At the r2SCAN+rVV10 level, YbTlCl3 (Pnma) shows a mean atomic volume of 28.3 Å³/atom. At the r2SCAN+rVV10 level, NiWTa2Se (P4/nmm) shows a mean atomic volume of 16.7 Å³/atom. At the r²SCAN level, Pd2Co2Re (I4/mmm) shows a mean atomic volume of 13.4 Å³/atom. At the r2SCAN+D4 level, As4OS5 (Cm) shows a mean atomic volume of 25.4 Å³/atom. According to r2SCANh, GaCuSi2N4 (I-4) has a mean atomic volume of 10.0 Å³/atom. At the PBE level, Si4B2O11 (P-4m2) shows a mean atomic volume of 23.9 Å³/atom. According to r²SCAN, β-sodium borohydride (P42/nmc) has a mean atomic volume of 8.9 Å³/atom. At the r2SCAN+U level, FeKRb2F5 (Ima2) shows a mean atomic volume of 18.1 Å³/atom. According to r²SCAN, Be2Zr (I41/amd) has a mean atomic volume of 13.7 Å³/atom. According to r2SCANh, ilmenite zinc metastannate has a mean atomic volume of 11.3 Å³/atom. At the PBE level, AlZrOs2 (Fm-3m) shows a mean atomic volume of 15.8 Å³/atom. At the r²SCAN level, magnesium silver antimonide (P4/nmm) shows a mean atomic volume of 22.4 Å³/atom. Experimentally, MgAgSb (I-4c2) has a volume of 22.27 Å³/atom (diffraction). According to r2SCAN+U, Mn2ZnK2O7 (P-421m) has a mean atomic volume of 16.0 Å³/atom. At the r²SCAN level, FeK2RbO4 (Fmm2) shows a mean atomic volume of 18.0 Å³/atom. At the r²SCAN level, Cu3Co2O8 (R3m) shows a mean atomic volume of 10.2 Å³/atom. At the r2SCAN+D4 level, NH2Se2Br2 (P-1) shows a mean atomic volume of 21.1 Å³/atom. According to r²SCAN, YRuSi (P4/nmm) has a mean atomic volume of 19.2 Å³/atom. According to r²SCAN, strontium perchlorate (Fddd) has a mean atomic volume of 12.7 Å³/atom. In the lab, Sr(ClO4)2 (Pbca) shows a volume of 14.79 Å³/atom (298 K, diffraction). At the HSE06 level, EuSiP2O8 (C2/m) shows a mean atomic volume of 11.8 Å³/atom. According to r²SCAN, CuLaO2 (Pa-3) has a mean atomic volume of 14.9 Å³/atom. Experiment gives CuLaO2 (R-3m) a volume of 18.10 Å³/atom (diffraction). According to r²SCAN, double perovskite RhCuLa2O6 has a mean atomic volume of 12.2 Å³/atom. According to r²SCAN, Tl9CeTe6 (I4/m) has a mean atomic volume of 34.1 Å³/atom. At the r²SCAN level, strontium gallium tantalate (R-3) shows a mean atomic volume of 12.3 Å³/atom. In the lab, Sr2GaTaO6 (I4/m) shows a volume of 12.27 Å³/atom (298 K, diffraction). According to PBE, VAg2KSe4 (I-42m) has a mean atomic volume of 27.9 Å³/atom. According to r2SCAN+U, NiNa2IO6 (P21/c) has a mean atomic volume of 11.1 Å³/atom. At the PBE level, Ag4K2S3 (C2/m) shows a mean atomic volume of 23.6 Å³/atom. In the lab, it shows a volume of 22.82 Å³/atom (diffraction). According to r²SCAN, half-Heusler HfIrSb (F-43m) has a mean atomic volume of 20.8 Å³/atom. According to r2SCAN+rVV10, BiBa4Br5 (P2/m) has a mean atomic volume of 39.9 Å³/atom. At the r2SCAN+rVV10 level, Hg4MnTe5 (I-4) shows a mean atomic volume of 33.9 Å³/atom. At the r2SCAN+rVV10 level, triplite (manganese(II) phosphate fluoride) shows a mean atomic volume of 11.8 Å³/atom. When it is measured, the volume is 11.56 Å³/atom (diffraction). At the r2SCAN+rVV10 level, CdCuCsTe2 (Cmme) shows a mean atomic volume of 34.3 Å³/atom. At the PBE level, full-Heusler Co2ZrGa (Fm-3m) shows a mean atomic volume of 13.9 Å³/atom.